First-principles data

When CdS (P63mc) is measured, the volume is 25.12 Å³/atom (diffraction). Calculations on wurtzite CdS (P63mc) with MS2 yield an average volume per atom of 25.5 Å³/atom. With revPBE, we obtain for Nb3Sb (Pm-3n) (remark: doubtful) a DOS near EF (about ±0.2 eV) of 0.484 states/eV per atom. With DFT-PBEsol, we obtain for TaWMo2 (#10) a lowest Γ-point phonon frequency excluding acoustic modes (imaginary reported as negative) of 146.4 cm-1, a λ of 0.195 and an electron mean free path at 300 K of 24.73 nm. As measured, RuSi (P213) has a band gap of 0.26 eV (electrical transport). Calculations on FeSi-type RuSi with HSEsol yield a calculated E_gap of 0.76 eV. Calculations on Zr2HfN3 (#164) with DFT-PBEsol yield a DOS near EF (about ±0.2 eV) of 0.301 states/eV per atom, a shear modulus (VRH average) of 164.7 GPa, an isotropic Young's modulus in the Voigt–Reuss–Hill (VRH) scheme of 411.3 GPa, a C11 of 483.2 GPa, a C12 of 149.9 GPa and a C13 of 187.7 GPa. As measured, Al2Cu (I4/mcm) has a bulk modulus of 113.4 GPa (4.2 K, ultrasonic pulse-echo). With DFT-PBEsol, we obtain for C16 Al2Cu a bulk elastic modulus of 109 GPa. With DFT-PBEsol, we obtain for InAl2N3 (P3m1) (+3% biaxial strain in the (0001) plane, other dimensions held) a mean nearest-neighbor separation of 1.948 angstrom, a minimum distance from N to its nearest neighbors of 1.880 angstrom and a distance from nitrogen to the furthest atom in its first coordination sphere of 2.196 angstrom. With DFT (LDA), we obtain for CoNiGe2 (P4/mmm) a DOS near EF (about ±0.2 eV) of 0.733 states/eV per atom, a mean Fermi velocity ⟨vF⟩ of 3.733 10⁵ m/s, a spin polarization near EF of -17.61 % and a maximum local spin moment of 0.169 Bohr magnetons. As measured, ZrCu2In (Fm-3m) has a = 6.37 Å (diffraction). With DFT-PBEsol, we obtain for ZrCu2In (#225) a lattice parameter along the a axis of 6.346 angstrom, a theoretical density of 8.659 g cm⁻³ and a mean nearest-neighbor separation of 2.748 angstrom. In experiments on Pd (Fm-3m), the volume is 14.75 Å³/atom (diffraction). Calculations on Pd (Fm-3m) with PET-OMat-S (machine-learned potential) yield an average volume per atom of 15.3 Å³/atom. Experimentally, K2SiF6 (Fm-3m) at ambient pressure has a volume of 14.99 Å³/atom (diffraction). Calculations on cubic K2SiF6 (#225) (pressurized to 6 GPa) with DFT (LDA) yield an average volume per atom of 11.3 Å³/atom. With PET-MAD-S 1.6 (machine-learned potential), we obtain for AuCuSn2 (#164) an average volume per atom of 20.7 Å³/atom. Experimentally, ZnS (P63mc) has a = 3.823, c = 6.256 Å (2H wurtzite, pure end member of linear composition fit) and a density of 4.09 g/cm³ (wurtzite 2H, X-ray density). Calculations on wurtzite ZnS (#186) with DFT-PBEsol yield a lattice parameter along the a axis of 3.783 angstrom, a c lattice constant of 6.211 angstrom, a theoretical density of 4.203 g cm⁻³ and a mean nearest-neighbor separation of 2.320 angstrom. With WC, we obtain for B2NP (#156) (uniaxial strain ε = +1.6% along [1-100]) a calculated minimum direct band gap of 0.748 eV. Calculations on Nb2VCN2 (I4mm) with PET-OMAD-S (machine-learned potential) yield a C44 of 116.9 GPa, a Hill-averaged Poisson ratio of 0.273, a polycrystalline longitudinal sound velocity of 8.029 km/s, a transverse sound velocity vt of the polycrystalline aggregate of 4.485 km/s and a Debye temperature from elastic constants of 687.2 K. Calculations on LiBC (P63/mmc) with CHGNet 0.3.0 (machine-learned potential) yield an average volume per atom of 7.8 Å³/atom. With PET-MAD-S 1.6 (machine-learned potential), we obtain for WRu2Al (Fm-3m) (remark: without LO-TO splitting) a maximum zone-center phonon frequency (no LO-TO splitting) of 292 cm-1. Calculations on Sc2Si (#194) with PET-OMAD-S (machine-learned potential) yield a formation energy of -0.63 eV/atom. With DFT-PBEsol, we obtain for NiAs-type ScTe (#194) an average volume per atom of 24.6 Å³/atom. Experimentally, LaCo2Si2 (I4/mmm) has a volume of 16.27 Å³/atom (diffraction). With DFT (LDA), we obtain for ThCr2Si2-type LaCo2Si2 (#139) an average volume per atom of 15.2 Å³/atom. With HSEsol, we obtain for delafossite LaCuO2 (R-3m) a calculated minimum direct band gap of 4.077 eV. As measured, CdSe (P63mc) has a formation enthalpy of -145.62 kJ/mol. Calculations on hexagonal CdSe with AM05 yield a formation energy of -0.57 eV/atom. Calculations on ScInYN3 (P3m1) with SevenNet-0 (machine-learned potential) yield a shear modulus (VRH average) of 69.63 GPa, an isotropic Young's modulus in the Voigt–Reuss–Hill (VRH) scheme of 181.1 GPa, a C11 of 262.1 GPa, a C12 of 111.8 GPa, a C13 of 89.58 GPa and a C33 of 256.6 GPa. When unstrained In (I4/mmm) is measured, the plasma energy is 10.9 eV (unrestricted Drude plus two-Lorentz fit). With AM05, we obtain for bct In (uniaxial strain ε = +3% along [100]) a DOS near EF (about ±0.2 eV) of 0.442 states/eV per atom, a mean Fermi velocity ⟨vF⟩ of 15.25 10⁵ m/s, a ħω_p (directional average) of 10.79 eV, a direction-averaged ρλ of 6.943 10⁻¹⁶ Ω m² and a uniaxial stress σ (positive in tension) of 0.163 GPa. With DFT-r2SCAN, we obtain for TiNbN2 (#187) a Debye temperature from elastic constants of 786.0 K. In experiments on VPt2 (Immm), the volume is 14.39 Å³/atom (diffraction). With DFT-PBEsol, we obtain for MoPt2-type VPt2 (Immm) an average volume per atom of 14.2 Å³/atom. Experiment gives PbS (Fm-3m) a bulk modulus of 51 GPa (alpha, rock salt (B1), angle-dispersive powder XRD in DAC). With DFT (LDA), we obtain for galena (PbS) a bulk elastic modulus of 65 GPa. With DFT-PBEsol, we obtain for rock-salt NaBr (#225) (uniaxial strain ε = +2% along [001]) an energy relative to the unstrained structure of 0.916 meV per atom and a uniaxial stress σ (positive in tension) of 0.778 GPa. Calculations on marcasite FeS2 (Pnnm) with DFT (LDA) yield a calculated minimum direct band gap of 1.146 eV. With DFT-PBE, we obtain for CrMo3 (#225) (remark: doubtful: it includes the strain energy of another functional's geometry) a formation energy of 0.09 eV/atom. In experiments on LuBO3 (R-3c), the volume is 11.31 Å³/atom (diffraction). Calculations on calcite LuBO3 with DFT (LDA) yield an average volume per atom of 10.9 Å³/atom. With PBEsol+D3(BJ), we obtain for SrAlSiH (#156) an average volume per atom of 17.6 Å³/atom.